CdAl2SiN4 in Pmn2_1, orthorhombic by HSE -> calculated Eg^dir 4.02 eV, calculated Eg (with SOC) 3.75 eV
CaCd2P2 in P-3m1 by r²SCAN -> calculated Eg^dir 1.34 eV; vs expt.: band gap 1.58 eV (powder, photoluminescence)
CrVO4-type indium(III) phosphate by HSE -> calculated Eg^dir 4.75 eV
YCo3O6 in C2/c, monoclinic by HSE -> calculated Eg^dir 4.26 eV
ordered Zr0.5Ti0.5O2 in C2, monoclinic by HSE -> calculated Eg^dir 4.56 eV; vs expt.: Zr0.5Ti0.5O2 (alloy, Pbcn): band gap 3.65 eV (diffuse reflectance at room temperature)
BeH2 in Cmce by HSE -> calculated Eg^dir 4.81 eV
Cs8AuTl3In8 in R-3c, rhombohedral by r²SCAN -> calculated Eg^dir 0.76 eV
ZnInAl2As3Se in Pm, monoclinic by HSE -> calculated Eg^dir 1.75 eV, calculated Eg (with SOC) 1.68 eV, crystal density 4.59 g cm⁻³, E_compound − E_competing phases 24 meV per atom
Ba3Sr2Co2N4 in P2_1/c, monoclinic by HSE -> calculated Eg^dir 0.99 eV
low-temperature argyrodite Cu8GeS6 by HSE -> calculated Eg^dir 1.80 eV
ordered PdI1.5Br0.5 in P2_1, monoclinic by r²SCAN -> calculated Eg^dir 1.13 eV
Ba6Sn2NBr in P2_1/c, monoclinic by HSEsol -> calculated Eg^dir 0.91 eV, crystal density 5.07 g cm⁻³, E_compound − E_competing phases 9 meV per atom
SrCuTeF in P4/nmm, tetragonal by HSE -> calculated Eg^dir 2.52 eV
RbMgBO3 in P2_13, cubic by HSE -> calculated Eg^dir 6.34 eV
Pt6SbS11 in P2/m, monoclinic by HSE -> calculated Eg^dir 1.23 eV
nitrogen(III) fluoride (NF3) in R3c, rhombohedral by HSE -> calculated Eg^dir 9.08 eV